| Compound | Symmetry | Method | Volume [A^3/atom] | lab value |
|---|---|---|---|---|
| Cu3Mg(OH)6Cl2 | P-3m1 | r²SCAN+U+rVV10 | 10.6 | volume = 10.88 Å³/atom (293 K, diffraction) |